First-principles data

Compound & Space group & Case & Method & Remark & net spin moment [μB/atom] & experiment \\
\hline
VReSe4 & P-6m2 & at 6 GPa & r2SCAN+rVV10 & - & 0.2 & - \\
AgCrMo2O8 & C2/c & - & r2SCAN & - & 0.0 & - \\
Pb3SnRu2O9 & P4/mmm & +1.5% biaxial strain in the (110) plane & PBE & - & 0.3 & - \\
MnAs & P63/mmc & started as P63/mmc & optB88-vdW & - & 1.4 & saturation moment per atom 1.7 μB (NiAs type, extrapolated to 0 K, magnetization) \\
W6CoPt & P4/mmm & - & BLYP & - & 0.1 & - \\
BaSrRu2O6 & Fm-3m & - & LDA & - & 0.2 & - \\
MnAuAl4 & I422 & - & PBE & - & 0.4 & - \\
Bi3FeAl2O9 & P4/mmm & - & PBE & - & 0.2 & - \\
PbVO2Se & P4/mmm & on the lattice of PbZrO2Se & PBE & - & 0.2 & - \\
FeSbO4 & Cmmm & +2.4% uniaxial strain along [010], other dimensions held & rSCAN & - & 0.0 & - \\
MnFeNi6 & P4/mmm & +2.4% biaxial strain in the (110) plane & PBE & - & 1.3 & - \\
Co4GaGe3 & R3 & +2% biaxial strain in the (11-20) plane, other dimensions held & PBEsol & - & 0.1 & - \\
LaMn2Si2 & I4/mmm & +4.5% uniaxial strain along [110], other dimensions held & PBE & - & 0.8 & LaMn2Si2 (I4/mmm): net moment 0.688 μB/atom (give or take 0.08, the ferromagnetic component of a canted order, at 3 K, by neutron diffraction, on a powder) \\
Pb2RuTaO6 & P4/mmm & +1% uniaxial strain along [001] & LDA & - & 0.1 & - \\
Cs2CuCl4 & I4/mmm & - & PBEsol & - & 0.1 & saturation moment per atom 0.1457 μB (along c, 2 K, magnetometry) \\
ordered CoGe0.4Si0.6 & P4/mmm & - & PBE & - & 0.3 & - \\
Cs4Mg3CoF12 & R-3m & - & r2SCAN & - & 0.1 & - \\
Mn2IrPd & C2/m & - & PBEsol & - & 0.0 & - \\
fcc Co & - & - & PBE & - & 1.7 & saturation moment per atom 1.7 μB (fcc, bulk phase value) \\
Fe2CoPdNi4 & Pmmm & - & PBEsol & - & 1.3 & - \\
PrNi2Sb2 & I4/mmm & - & r2SCAN+rVV10 & not the ground state & 0.5 & - \\
D03-ordered Fe3Al & - & - & LDA & - & 1.5 & saturation moment per atom 1.3 μB \\
CdCl2-type CoCl2 & R-3m & - & LDA & - & 1.0 & - \\
GdBrCl2 & Pm & on the lattice of LaBrCl2 & PBEsol & - & 1.8 & - \\
TiV2NbO8 & Immm & +0.75% shear strain between [100] and [001] & PBEsol & - & 0.2 & - \\
BaNiF4 & Cmc21 & +1.5% uniaxial strain along [100] & LAK & - & 0.3 & - \\
FeNiB2 & Amm2 & +1% biaxial strain in the (001) plane & PBEsol & - & 0.2 & - \\
VMoS3Se & P3m1 & - & PBE+D3(BJ) & - & 0.1 & - \\
Pb3MnNb2O9 & Cm & - & PBE+U & - & 0.3 & - \\
La2RuCoO6 & Fm-3m & - & HSE06 & - & 0.5 & - \\
SrCr2Mn2O8 & C2/m & - & r2SCAN & - & 0.9 & - \\
MgFe2O4 & I41/amd & - & HSE06 & - & 0.0 & MgFe2O4 (spinel, Fd-3m): saturation moment per atom 0.157 μB \\